Compound	Space group	Method	Calculated band gap [eV]	experiment
chalcopyrite AgInTe2	-	DFT-r2SCAN	0.53	band gap 1.04 eV
tetragonal intermetallic ScTi4In5	P4/mmm	PBEsol+DMFT	0.00	-